Computed values

With G0W0 with spin-orbit coupling, we obtain for Li<sub>6</sub>Zn<sub>2</sub>Ta<sub>5</sub>Sb<sub>5</sub>O<sub>30</sub> (space group P1, triclinic) a calculated band gap of 5.38 eV.

Calculations on YAg<sub>3</sub>Te<sub>3</sub> (space group P-31m, trigonal) with G0W0 with spin-orbit coupling yield a calculated band gap of 1.63 eV.

Calculations on K<sub>2</sub>MnV<sub>2</sub>O<sub>7</sub> (space group P-42<sub>1</sub>m, tetragonal) with hybrid DFT (HSE06) yield a calculated band gap of 3.29 eV.

Calculations on Na<sub>2</sub>InRhS<sub>4</sub> (space group R-3m, rhombohedral) with r²SCANh yield a calculated band gap of 2.21 eV.

With r²SCAN+rVV10, we obtain for Bi3InTe4 (space group Pm) a calculated band gap of 0.00 eV.

Calculations on Li<sub>5</sub>AuTa<sub>2</sub>Te<sub>8</sub> (space group P-42m, tetragonal) with hybrid DFT (HSE06) yield a calculated band gap of 2.13 eV.

Calculations on FeOsAs<sub>4</sub> (space group P2/m, monoclinic) with hybrid DFT (HSE06) yield a calculated band gap of 1.26 eV.

Calculations on TlTaW<sub>2</sub>Te<sub>6</sub> (space group P-62m, hexagonal) with G0W0 with spin-orbit coupling yield a calculated band gap of 0.69 eV.

With r²SCAN+U, we obtain for VWO<sub>5</sub> (space group P4/nmm, tetragonal) a calculated band gap of 0.00 eV.

Calculations on Ta<sub>2</sub>Mo<sub>3</sub> (space group I4/mmm, tetragonal) with DFT (r2SCAN) yield a calculated band gap of 0.00 eV.

With DFT (PBEsol), we obtain for ordered Hf<sub>3</sub>Te<sub>1.5</sub>S<sub>0.5</sub> (space group P4mm, tetragonal) a calculated band gap of 0.00 eV.

With r²SCAN+U, we obtain for beta-copper gallium oxide a calculated band gap of 0.20 eV. Measurements on it find an optical gap of 1.47 eV (at an unstated temperature, by diffuse reflectance, on a powder).